Simulation summary

fluorite-type F2Mg, -3% uniaxial strain along [110], other dimensions held
functional: PET-OMAD-S (machine-learned potential)
remark: without LO-TO splitting
maximum zone-center phonon frequency (no LO-TO splitting): 422 cm⁻¹
observed: unstrained F2Mg (rutile, P42/mnm): highest zone-centre phonon 511.2 cm⁻¹ (single crystal, 300 K, Raman spectroscopy)

GeSi5 [P3m1]
functional: DFT (PBE)
remark: without LO-TO splitting
maximum zone-center phonon frequency (no LO-TO splitting): 493 cm⁻¹

rutile GeO2, +1.5% biaxial strain in the (001) plane, other dimensions held
functional: DFT (PBE)
remark: without LO-TO splitting
maximum zone-center phonon frequency (no LO-TO splitting): 753 cm⁻¹
observed: unstrained GeO2 (rutile-type, P42/mnm): highest zone-centre phonon 873 cm⁻¹ (300 K, micro-Raman spectroscopy)

tetragonal As3Cd2Rb5 [I4/mmm, No. 139]
functional: PET-OMat-S (machine-learned potential)
remark: without LO-TO splitting
maximum zone-center phonon frequency (no LO-TO splitting): 137 cm⁻¹

WSSe [R3m]
functional: PBE+D3(BJ)
remark: without LO-TO splitting
maximum zone-center phonon frequency (no LO-TO splitting): 414 cm⁻¹
observed: WSSe (Janus 2H-type monolayer, P3m1): highest zone-centre phonon 420 cm⁻¹ (monolayer, 298 K, Raman)

columbite O2Ti, +1.5% biaxial strain in the (010) plane
functional: DFT (PBE)
remark: without LO-TO splitting
maximum zone-center phonon frequency (no LO-TO splitting): 766 cm⁻¹
observed: unstrained O2Ti (rutile, P42/mnm): highest zone-centre phonon 826 cm⁻¹ (B2g, highest Raman-active mode)

trigonal AlLiO2 [P3m1, No. 156]
functional: DFT (PBE)
remark: without LO-TO splitting
maximum zone-center phonon frequency (no LO-TO splitting): 857 cm⁻¹

trigonal As2Be2Mg [P-3m1, No. 164]
functional: DFT (PBEsol)
remark: without LO-TO splitting
maximum zone-center phonon frequency (no LO-TO splitting): 482 cm⁻¹

Na3As-type Na3P, on the lattice of Na3As
functional: SevenNet-0 (machine-learned potential)
remark: without LO-TO splitting
maximum zone-center phonon frequency (no LO-TO splitting): 204 cm⁻¹

SrPtZn [Ima2]
functional: SevenNet-l3i5 (machine-learned potential)
remark: without LO-TO splitting
maximum zone-center phonon frequency (no LO-TO splitting): 152 cm⁻¹

CoSe [P63/mmc], on the lattice of TiSe
functional: PET-OMat-S (machine-learned potential)
remark: without LO-TO splitting
maximum zone-center phonon frequency (no LO-TO splitting): 139 cm⁻¹

trigonal ordered Ga0.5Al0.5N [P3m1, No. 156]
functional: PBE+D3(BJ)
remark: without LO-TO splitting
maximum zone-center phonon frequency (no LO-TO splitting): 704 cm⁻¹

SiGe [Cm]
functional: r2SCAN meta-GGA
remark: without LO-TO splitting
maximum zone-center phonon frequency (no LO-TO splitting): 484 cm⁻¹
observed: Si0.5Ge0.5 (diamond-type random alloy, Fd-3m): highest zone-centre phonon 490 cm⁻¹ (film, 300 K, Raman scattering)

monoclinic CGeO4 [C2, No. 5]
functional: MACE-MPA-0+D3(BJ) (machine-learned potential)
remark: without LO-TO splitting
maximum zone-center phonon frequency (no LO-TO splitting): 1757 cm⁻¹

Ag2Se [Fm-3m]
functional: DFT (PBE)
remark: without LO-TO splitting
maximum zone-center phonon frequency (no LO-TO splitting): 68 cm⁻¹

gamma-HZr, at 12 GPa
functional: DFT (PBE)
remark: without LO-TO splitting
maximum zone-center phonon frequency (no LO-TO splitting): 1455 cm⁻¹